{"compound": "AlAs4In5P2", "space_group": "P4mm", "system": "-1% strain applied along the [110] axis", "method": "HSE06", "calculated band gap E_g [eV]": 0.00}
{"compound": "post-perovskite GeMgO3", "space_group": "Cmcm", "system": "biaxially strained by +0.5% in the (001) plane", "method": "HSE06", "calculated band gap E_g [eV]": 4.61, "experiment": "unstrained GeMgO3 (Pbca): optical gap = 5.68 eV (polycrystal, 295 K, diffuse reflectance)"}
{"compound": "Bi3In4Ni5", "space_group": "P3m1", "method": "r2SCAN", "calculated band gap E_g [eV]": 0.00}
{"compound": "BaSn3O4", "space_group": "P-62c", "method": "HSE06", "calculated band gap E_g [eV]": 2.56}
{"compound": "Cs2I6InLu", "space_group": "P4/mmm", "system": "P4/mmm-type order, 67% pairs of dissimilar atoms", "method": "HLE16", "calculated band gap E_g [eV]": 1.61}
{"compound": "Ge7Si", "space_group": "Cm", "method": "PBEsol", "calculated band gap E_g [eV]": 0.00}
{"compound": "AlC2VW2", "space_group": "P6_3/mmc", "method": "PBEsol+DMFT", "calculated band gap E_g [eV]": 0.00}
{"compound": "MgPt9Zr2", "space_group": "P4/mmm", "system": "biaxially strained by -1% in the (110) plane", "method": "r²SCAN+D3(BJ)+SOC", "calculated band gap E_g [eV]": 0.00}
{"compound": "Cd4SnTe5", "space_group": "R-3m", "method": "HSE06", "calculated band gap E_g [eV]": 0.00}
{"compound": "BiInS2", "space_group": "C2/m", "system": "under 3 GPa", "method": "HSE06", "calculated band gap E_g [eV]": 0.00}
{"compound": "Be2Cd3SSe4", "space_group": "I-4m2", "method": "evGW@r²SCAN", "calculated band gap E_g [eV]": 2.37}
{"compound": "CdHgS4Zn2", "space_group": "I-42m", "method": "HSE06", "calculated band gap E_g [eV]": 2.03}